Computed values

[GGA-PBEsol] monoclinic K2CaZn2Te4 in #12: orientationally averaged effective hole mass (harmonic average) = 0.518 m₀, shear modulus (VRH average) = 12.19 GPa, VRH Young's modulus = 30.93 GPa, Poisson's ratio (Hill) = 0.268, longitudinal sound velocity vl (polycrystalline) = 2.944 km/s
[HSE06] tetragonal Zr2MoRh in #123, lattice fixed to that of Zr2MoAg: theoretical bandgap energy = 0.00 eV
[PET-OMat-S (machine-learned potential)] cubic PdSnSb in #216: longitudinal sound velocity vl (polycrystalline) = 3.396 km/s, shear sound speed (polycrystalline) = 0.984 km/s, elastic-constant Debye temperature TD = 116.0 K
[r²SCAN] orthorhombic B3Sb2P in #36: theoretical bandgap energy = 1.11 eV
[GGA-PBEsol] Ca2MgSe3 in P-3m1, on the lattice of Ca2MgS3: theoretical bandgap energy = 1.62 eV
[GGA-PBEsol] monoclinic SrH2CaO2BrCl in #8: total (electronic + ionic) dielectric constant = 7.7
[r²SCAN] orthorhombic SnAs3 in #25: theoretical bandgap energy = 0.00 eV
[mBEEF] Cs2Cd2SPo2 in C2/m: theoretical lowest direct band-gap energy E_dir = 1.388 eV
[HSE06] half-Heusler MnCoTe, -3% uniaxial deformation along [111]: near-Fermi-level density of states (DOS, window half-width ≈ 0.2 eV) = 0.316 states/eV per atom, degree of spin polarisation around EF = 93.73 %, maximum site-projected spin moment = 4.163 Bohr magnetons
[GGA-PBEsol] trigonal RuIr2 in #164: V/N = 13.8 A^3/atom
[GGA-PBEsol] Hf2MoRu in P4/mmm: V/N = 17.1 A^3/atom
[HSE06] rhombohedral B5PAsSb3 in #160: softest optical mode frequency at q = 0 (negative if unstable) = 74.00 cm^-1
[HSE06] InGa2AlSb4 in P3m1 (remark: doubtful: it includes the strain energy of another functional's geometry): E_f = -0.23 eV/atom
[EAM (force field)] monoclinic MgAg2Al2 in #12, at a pressure of 4.5 GPa (remark: doubtful: it relaxed to a cell whose proportions differ from the given one's by over 8%): softest optical mode frequency at q = 0 (negative if unstable) = 34.41 cm^-1
[TM] orthorhombic AgCNS in #58 (remark: doubtful: it relaxed to a cell whose proportions differ from the given one's by over 8%): theoretical bandgap energy = 2.42 eV; vs measured: AgCNS (C2/c): band gap 3.4 eV (powder, nanostructure, diffuse reflectance)
[PET-OMAD-S (machine-learned potential)] trigonal Cd2Zn4S3Te3 in #156 (remark: without LO-TO splitting): highest-frequency Γ mode without LO–TO splitting = 319 cm^-1